{"compound": "W3TiN4 (100)", "space_group": "Imm2", "system": "slab thickness = 7.1 Å", "method": "HSE06", "remark": "doubtful: it includes the strain energy of another functional's geometry", "specific surface energy [J/m²]": 2.57}
{"compound": "GaFe2Si", "space_group": "P4/mmm", "system": "neutral iron vacancy defect, 32-atom cell, μi = μi(pure element)", "method": "MACE-MPA-0 (machine-learned potential)", "formation enthalpy [eV]": 0.38}
{"compound": "Al4Co4Rh2Ru2Ti3Ta", "space_group": "Fmm2", "method": "PBEsol", "density [g/cc]": 8.544, "avg. NN distance rNN [Å]": 2.560, "lattice parameter along the a axis [Å]": 8.380, "unit cell dimension b [Å]": 8.380, "c-axis length [Å]": 11.91, "mean Ti–neighbor distance (8 nearest neighbors) [Å]": 2.566}
{"compound": "Ti2Zr2Hf3N7", "space_group": "C2/m", "method": "r2SCAN", "density of states within about 0.4 eV of the Fermi energy [states/eV per atom]": 0.387}
{"compound": "AlGa4Sb5 (100)", "space_group": "I-4", "system": "slab thickness = 19.4 Å", "method": "HISS", "remark": "doubtful: it includes the strain energy of another functional's geometry", "specific surface energy [J/m²]": 0.89}
{"compound": "ZnAl2O4 spinel", "space_group": "Fd-3m", "system": "Rh substituting for Zn, 1 in 8", "method": "r2SCAN", "lattice parameter along the a axis [Å]": 8.112, "avg. dopant–NN distance (4 neighbors) [Å]": 2.062, "per-atom volume change ΔV/V0 [%]": 1.165}
{"compound": "rubidium permanganate (RbMnO4)", "space_group": "Pnma", "method": "PBEsol", "atomic volume [Å^3/atom]": 17.1, "experiment": "volume 17.42 Å³/atom (diffraction)"}
{"compound": "Co2Sc3Si4 (010)", "space_group": "C2/m", "system": "slab thickness = 3.9 Å", "method": "HSE06", "E_vac − EF [eV]": 3.21}
{"compound": "Zr3Te", "space_group": "P4/mmm", "system": "P substituting for Te, 1 in 8", "method": "v2-sregTM", "density of states within about 0.4 eV of the Fermi energy [states/eV per atom]": 0.907}
{"compound": "Cu2Ni3Co2 (100)", "space_group": "I4mm", "system": "slab thickness = 4.9 Å", "method": "r2SCAN", "specific surface energy [J/m²]": 2.23}
{"compound": "AlB2-type Ga2Ba (11-20)", "system": "slab thickness = 4.4 Å", "method": "TM", "E_vac − EF [eV]": 2.65}
{"compound": "Pt5Ir4 (100)", "space_group": "I4/mmm", "system": "slab thickness = 12.4 Å", "method": "HSE06", "density of states within about 0.2 eV of the Fermi energy [states/eV per atom]": 0.934}
{"compound": "InCu8", "space_group": "I4/mmm", "method": "HSE06", "density of states within about 0.4 eV of the Fermi energy [states/eV per atom]": 0.243}
{"compound": "NiPdGe", "space_group": "P4/nmm", "system": "nickel-site magnesium, substituted fraction x = 1/8", "method": "r2SCAN+rVV10", "ΔE_sub [eV]": 1.57}
{"compound": "AlCr4V", "system": "(101) film, around 8 angstroms thick, outermost chromium swapped out for manganese", "method": "PBEsol", "remark": "doubtful", "density of states within about 0.2 eV of the Fermi energy [states/eV per atom]": 0.986, "near-EF spin polarization [%]": 5.30, "largest atomic spin magnetic moment [μ_B]": 2.777}
{"compound": "GaAlAg2SSe3", "space_group": "P1", "method": "WC", "hole eff. mass (directional harmonic avg.) [m_e]": 0.360}